Simulation summary

Crystal; Symmetry; Case; Method; Remark; Result; measured
WTi2SiC4; Pm; neutral W vacancy (site 2 of 2), 32-atom cell; r2SCAN; -; "mean radial displacement of the defect's first coordination shell (positive outward) 0.100 Å; largest displacement of a host atom 0.255 Å"; -
NiW2P3(100) slab; C2/m, monoclinic; 18.2 Å film; r2SCAN+SOC; -; work function φ 4.62 eV; -
CuCsO; I4/mmm, tetragonal; -; LDA; -; E_form -1.07 eV atom⁻¹; -
AgMo7; P4/mmm, tetragonal; neutral Mo on the Ag site (Mo(Ag)), 32-atom cell; r2SCAN+rVV10; -; N(E) within ~0.4 eV of EF 0.723 states/eV per atom; -
NbRb2Cl6; Fm-3m, cubic; neutral He interstitial (He(i)), 36-atom cell, from the pure elements; LDA; doubtful: it includes the strain energy of another functional's geometry; defect formation energy 0.12 eV; -
Rb2K4SbBi; P-6m2, hexagonal; -; LDA; -; "elastic stiffness constant C33 32.65 GPa; elastic stiffness constant C44 3.94 GPa; isotropic Poisson ratio (VRH) 0.314"; -
TiAg4; I4/m; (100) surface, 6.4 Å film; HSE06; -; N(E) within ~0.2 eV of EF 0.637 states/eV per atom; -
AgLa5Te8; I-4, tetragonal; neutral Te monovacancy (V(Te)) (site 1 of 2), 28-atom cell; HSE06; -; "calculated widest gap in the density of states around EF 1.334 eV; calculated E_gap (HOMO-LUMO) 0.000 eV"; -
Al4In4N2As3P3; Cm, monoclinic; -; mBEEF; doubtful: it includes the strain energy of another functional's geometry; mixing enthalpy with respect to Amm2 In2Al2NAs3 and Amm2 In2Al2NP3 7.201 meV atom⁻¹; -
Cu3ZnMnZr; R3m, rhombohedral; -; LDA; -; "N(E) within ~0.4 eV of EF 0.898 states/eV per atom; spin polarization near EF -56.31 %; maximum spin magnetic moment on a single atom 3.207 μ_B; magnetocrystalline anisotropy energy (positive for an easy axis) 0.008 meV atom⁻¹; MAE density (easy axis if positive) 0.092 MJ/m³; mL (most magnetic element) 0.039 μ_B"; -
TiAg2BaF8; P2/m, monoclinic; neutral F monovacancy (V(F)) (1-fold site), 36-atom cell, from the pure elements; HSE06; -; defect formation energy 4.10 eV; -
MoWSSe3; P21/m, monoclinic; -; HISS; -; calculated energy gap 1.56 eV; -
Cu4Ca3Sr(11-20) slab; P3m1, trigonal; 4.2 Å film; HSE06; doubtful; N(E) within ~0.2 eV of EF 0.409 states/eV per atom; -
Cu2AuPdLu4; Pm, monoclinic; -; r2SCAN; -; E_form -0.62 eV atom⁻¹; -
famatinite-type Cu3SbSe4; -; Si-on-Cu substitution (Si(Cu)) (site 2 of 2), 1 in 24; r2SCAN; -; "a 5.669 Å; c 11.39 Å; mean dopant-site bond length (CN = 4) 2.299 Å; volumetric strain based on volume per atom 1.095 %"; -
Sc5Se4S; I4/m, tetragonal; -; r2SCAN+rVV10; doubtful: the average over energy may be far from the value at the Fermi level itself, and can even change the other way; N(E) within ~0.4 eV of EF 0.479 states/eV per atom; -
Ga2NP(110) slab; Pmc21, orthorhombic; 15.2 Å film; LDA; -; ionisation energy 5.43 eV; -
Ag5Se4; I4/m, tetragonal; -; PET-MAD-S 1.6 (machine-learned potential); -; "elastic stiffness constant C44 4.47 GPa; isotropic Poisson ratio (VRH) 0.417; longitudinal sound speed in the polycrystalline material 3.074 km s⁻¹; isotropic aggregate VS 1.161 km s⁻¹; elastic Debye temperature θD 133.2 K"; -
Sc2CF2; P-3m1, trigonal; free-standing 2D crystal, 4 layers; vdW-DF3-opt1; -; calculated energy gap 0.93 eV; -
CuBa4NaC2O10; I-42m, tetragonal; neutral C monovacancy (V(C)), 36-atom cell; HISS; -; "calculated widest gap in the density of states around EF 3.063 eV; calculated E_gap (HOMO-LUMO) 3.063 eV"; -
V6SiC3; P21/m; In substituting for Si, 1 in 4; HSE06; -; N(E) within ~0.4 eV of EF 0.441 states/eV per atom; -
V5W4Ru; -; (101) film, about 9 Å thick ({510} on the underlying cubic axes), with Ta for the outermost V; HSE06; -; work function φ 3.81 eV; -
TlAsS2; P-1, triclinic; free-standing 2D crystal, 2 layers; rev-vdW-DF2; -; harmonic average of the effective mass of holes over crystal directions 0.709 m₀; -
ZrRb2Cl4Br2; C2/m, monoclinic; -; r2SCAN+SOC; -; calculated energy gap 3.42 eV; ZrRb2Cl4Br2 (alloy, Fm-3m): optical gap = 3.78 eV (optical band gap)